Calculated properties

A (001)-oriented surface of anatase-type zirconium dioxide (8.1 Å film) was studied in PBEsol, where its electron affinity equals 2.79 eV. Experimentally, ZrO2 (phase not stated) has an electron affinity of 2.5 eV. The (010) surface of Cs4PdNiSb4 (space group C2/m) (15.1 Å film) was studied in PBEsol (remark: doubtful: the cells may differ in a second way, such as a distortion that only some of them made, so their differences needn't come from the stated change), where its electron affinity equals 2.21 eV. A (11-20)-oriented surface of indium aluminum phosphide InAlP$_2$ (space group P3m1, No. 156) (18.0 Å film) was studied in PW91, where its electron affinity equals 3.98 eV. Within rev-vdW-DF2, a two-dimensional crystal of tungsten molybdenum oxide WMoO$_6$ (space group Amm2, No. 38) (1 layer) (remark: doubtful) is found to have an electron affinity of 8.18 eV. Within LDA, a (010)-oriented surface of lead zirconium sulfide PbZrS$_3$ (space group Pnma, No. 62) (3.7 Å film) is found to have an electron affinity of 4.33 eV. The (100) surface of Ga3PSb2 (space group Imm2) (8.3 Å film) was studied in HSE06@PBE, where its electron affinity equals 3.68 eV. A two-dimensional crystal of alpha-germanium monoselenide (2 layers) was studied in SCAN, where its electron affinity equals 3.55 eV. In the lab, GeSe (Pnma) shows an electron affinity of 4.27 eV (ionisation energy less the band gap). A sheet of SnGeS4 (space group I41/a) (2 layers) was studied in r2SCAN, where its electron affinity equals 4.50 eV. Within WC, a sheet of CrI2Cl is found to have an electron affinity of 4.72 eV. The (11-20) surface of MgZnO2 (space group R3m) (6.5 Å film) was studied in LDA, where its electron affinity equals 4.07 eV. The (11-20) surface of InGa4As5 (space group R3m) (4.1 Å film) was studied in LDA, where its electron affinity equals 3.77 eV. Within PBEsol, a (11-20)-oriented surface of beta-cuprous chloride (3.7 Å film) is found to have an electron affinity of 3.22 eV. A (11-20)-oriented surface of InGaNAs (space group P3m1, No. 156) (5.6 Å film) was studied in RPBE+D3, where its electron affinity equals 4.32 eV. Within LDA, a (11-20)-oriented surface of SiGe (space group P3m1, No. 156) (4.0 Å film, hydrogen-capped) is found to have an electron affinity of 3.10 eV. A two-dimensional crystal of α-stannous oxide (space group P4/nmm, No. 129) (2 layers) was studied in LDA, where its electron affinity equals 3.95 eV. When SnO (P4/nmm) is measured, the electron affinity is 3.8 eV (printed film about 4 nm thick, UPS). A (010)-oriented surface of Ga$_5$P$_4$As (space group Cm, No. 8) (3.9 Å film) was studied in PBE0@PBE, where its electron affinity equals 3.06 eV.